Calculated properties

Q: What does PET-OMat-S (machine-learned potential) give for Cu2In3Sn (space group Amm2) (at 3 GPa)?
A: The atomic volume is 20 Å3/atom.

Task: estimate the DFT-PBEsol result for LiIO3 (space group P63) (+2% uniaxial strain along [0001]).
Answer: lowest optical phonon frequency at Γ (imaginary shown as negative) 105.5 cm⁻¹, one-third of the trace of the high-frequency dielectric tensor 3.995, zero-frequency electronic refractive index (directional average) 1.999 and birefringence (n$_{e}$ − n$_{o}$) -0.126
Measurements on unstrained LiIO3 (P63) find an electronic permittivity of 3.61 (in the basal plane, measured optical dielectric tensor). Measurements on unstrained LiIO3 (hexagonal, P63) find a refractive index of 1.883 (at 633 nm). Measurements on unstrained LiIO3 (α, P63) find a size of the birefringence of 0.15 (single crystal, approximate, no - ne).

Q: What does DFT (LDA) give for α-bismuth(III) selenide?
A: The atomic volume is 27 Å3/atom.
As measured, it has a volume of 28.38 Å³/atom (diffraction).

Q: What does DFT-PBEsol give for HfZr intermetallic (space group P$\bar{6}$m2) (ε$_{biax}$ = -3% in the (0001) plane)?
A: The density of states within about 0.2 eV of the Fermi energy is 1.028 states/eV per atom, the avg. Fermi velocity v$_{F}$ is 3.169 10⁵ m/s, the strain energy is 23.29 meV per atom and the average in-plane stress (tensile positive) is -5.618 GPa.

Task: estimate the DFT (LDA) result for GaAlSb$_{2}$ (gallium aluminum antimonide) (space group Cm) (-0.8% uniaxial deformation along [001]).
Answer: longest Ga–neighbour distance in the first coordination sphere 2.632 Å and ⟨ε$_{⊥}$⟩ 0.244 %

Task: estimate the DFT-PBEsol result for cubic sodium tetraselenophosphate.
Answer: shear modulus (VRH average) 7.53 GPa, Hill-averaged Young's modulus 20.42 GPa, C11 40.77 GPa, C12 15.29 GPa and C44 5.21 GPa

Q: What does EAM (force field) give for TiAl (titanium aluminide) (space group R$\bar{3}$m)?
A: The atomic volume is 18 Å3/atom.

Q: What does DFT-PBE give for Pt$_{2}$Cu$_{3}$Al$_{5}$ intermetallic (space group P4/mmm) (ε$_{biax}$ = -0.75% in the (001) plane)?
A: The atomic volume is 14 Å3/atom.

Task: estimate the DFT-PBEsol result for SnBe$_{4}$SSe$_{4}$ (space group Imm2).
Answer: atomic volume 19 Å3/atom

Q: What does DFT-r2SCAN give for ScCoBO$_{4}$ (space group Pmc2$_{1}$)?
A: The total magnetic moment per atom is 0.0 μB per atom.

Task: estimate the DFT (LDA) result for Mg2HfTiO6 (space group P4/mmm).
Answer: calculated minimum vertical band gap 0.939 eV

Q: What does DFT-PBEsol give for HfZrSi3Ge (space group Cm) (on the lattice of HfTiSi3Ge)?
A: The density of states within about 0.4 eV of the Fermi energy is 0.249 states/eV per atom.

Q: What does DFT (LDA) give for wurtzite CdSe (space group P63mc) (at 6 GPa)?
A: The lattice constant a is 4.130 Å, the c is 6.774 Å, the crystallographic density D$_{x}$ is 6.353 g/cm³, the mean NN distance is 2.532 Å, the shortest Se–neighbor distance in the first coordination shell is 2.532 Å and the longest Se–neighbour distance in the first coordination sphere is 2.534 Å.
Experiment gives CdSe (P63mc) at ambient pressure a density of 5.66 g/cm³. Experiment gives CdSe (wurtzite, P63mc) at ambient pressure a = 4.298, c = 7.002 Å (298 K, X-ray diffraction).

Q: What does r²SCAN+D3(BJ) give for trigonal Ga4TeSeS2 (space group P3m1, #156)?
A: The calculated energy gap is 0.7 eV.

Q: What does r²SCAN+D3(BJ) give for hexagonal InGaO3 (space group P63/mmc) (+0.5% uniaxial strain along [0001])?
A: The calculated energy gap is 2.2 eV.
In the lab, unstrained InGaO3 (β-Ga2O3 type, C2/m) shows a band gap of 3.3 eV (approximate).

Task: estimate the DFT-PBE result for TaMoIr2 (space group P4/mmm) (remark: doubtful: it includes the strain energy of another functional's geometry).
Answer: ΔE$_{f}$ -0.4 eV atom⁻¹